First-principles data

rhombohedral GaInO6Zn3 (No. 160), uniaxial strain ε = +3% along [0001]
functional: GGA-PBE
calculated Eg (direct): 0.831 eV

Ag2CO3 (P21/m), -2.4% uniaxial strain along [010]
functional: rVV10
calculated Eg (direct): 1.190 eV

rhombohedral magnesium silicon nitride (No. 166)
functional: HSE06@PBE
calculated Eg (direct): 6.411 eV
experiment: MgSiN2 (Pna21): smallest direct gap = 6.35 eV (film, optical transmittance)

BaCaZr2O6 (P4/mmm), on the lattice of BaSrZr2O6
functional: GGA-PBEsol
calculated Eg (direct): 3.240 eV

Sb2SeTe2, isolated sheet, ε_biax = +4% in plane
functional: HSE06@PBE
calculated Eg (direct): 1.165 eV

MgZnO2 (P3m1)
functional: r²SCAN
calculated Eg (direct): 1.859 eV
experiment: MgZnO2 (alloy, P63mc): band gap = 4.5 eV (film)

tetragonal BaO6SrZr2 (No. 123), under 6 GPa pressure
functional: HSE06@PBE
calculated Eg (direct): 5.474 eV

InN (F-43m)
functional: HSE06
calculated Eg (direct): 0.351 eV
experiment: band gap = 0.61 eV (zincblende, direct)

BaMgOS (R3m), on the lattice of SrMgOS
functional: HSE06@PBE
calculated Eg (direct): 3.967 eV

tetragonal AlGaSe4Zn (No. 82)
functional: HSE06
calculated Eg (direct): 3.005 eV

Zr5S9Se (P3m1), on the lattice of Sn5S9Se
functional: LDA
calculated Eg (direct): 0.923 eV

w-aluminum nitride, under 5 GPa pressure
functional: GGA-PBE
calculated Eg (direct): 4.397 eV
experiment: AlN (adamantine, P63mc) at ambient pressure: band gap = 6.2 eV (300 K)

trigonal CdHgSe3Zn (No. 156)
functional: HSE06+D3(BJ)
calculated Eg (direct): 0.780 eV

tetragonal NaNbO6Sb2 (No. 99)
functional: GGA-PBE
calculated Eg (direct): 1.216 eV

trigonal Ge5Si3 (No. 156)
functional: HSE06
calculated Eg (direct): 1.029 eV

Ta2S5 (C2/m)
functional: HSE06
calculated Eg (direct): 0.629 eV

Y2GeO5 (C2/c), +2.4% biaxial strain in the (100) plane
functional: HSE06@PBE
calculated Eg (direct): 5.857 eV

trigonal AlB2P2Sb (No. 156)
functional: GGA-PBEsol
calculated Eg (direct): 0.570 eV

8H-zinc sulphide, (0001) in-plane biaxial strain of +2.4%
functional: GGA-PBEsol
calculated Eg (direct): 1.852 eV
experiment: unstrained ZnS (8H, P63mc): band gap = 3.83 eV

tetragonal BaHf2O6Sr (No. 123), uniaxial strain ε = +1% along [001]
functional: SCAN
calculated Eg (direct): 4.412 eV

low quartz (silicon dioxide)
functional: HSE06+D3(BJ)
calculated Eg (direct): 7.991 eV
experiment: SiO2 (P42/mnm): optical gap = 8.75 eV (single crystal, 290 K, optical absorption threshold)

ilmenite NaSbO3 (R-3), +1% biaxial strain in the (0001) plane, other dimensions held
functional: r²SCAN
calculated Eg (direct): 3.562 eV
experiment: unstrained NaSbO3 (ilmenite, R-3): band gap = 3.6 eV

monoclinic GeIn2O7Si (No. 8), uniaxial strain ε = -1.5% along [100]
functional: PBE+D3(BJ)
calculated Eg (direct): 2.557 eV

Zr3Ge2SiN8 (Pm)
functional: r²SCAN
calculated Eg (direct): 2.434 eV

trigonal Br6PbZr (No. 149)
functional: r2SCAN+D3(BJ)
calculated Eg (direct): 2.951 eV

trigonal MgSe2Zn (No. 156)
functional: HSE06+SOC
calculated Eg (direct): 2.485 eV

orthorhombic Al4GaP5 (No. 44)
functional: PBEsol+D3
calculated Eg (direct): 1.456 eV

cubic germanium monosulfide (No. 225), same cell size and shape as GeSe
functional: HSE06
calculated Eg (direct): 0.495 eV
experiment: unstrained GeS (Pnma): smallest direct gap = 1.6 eV (single crystal, room-temperature absorption)

cubic tungsten(VI) oxide, uniaxial strain ε = -1.5% along [001]
functional: GW (G₀W₀@PBE)
calculated Eg (direct): 2.058 eV
experiment: unstrained WO3 (P21/c): smallest direct gap = 3.5 eV (direct optical gap, photoelectrochemical)

monoclinic NbO5Ta (No. 11), (001) in-plane biaxial strain of +3.6%
functional: HSE06@PBE
calculated Eg (direct): 3.494 eV

LiNbO3-type lithium tantalate
functional: GGA-PBE
calculated Eg (direct): 3.859 eV
experiment: smallest direct gap = 4.9 eV (298 K)

Bi3SbSe6, isolated sheet, in-plane uniaxial ε = +2%, ⊥ shortest lattice translation, other dimensions kept constant
functional: PBE0@PBE
calculated Eg (direct): 2.059 eV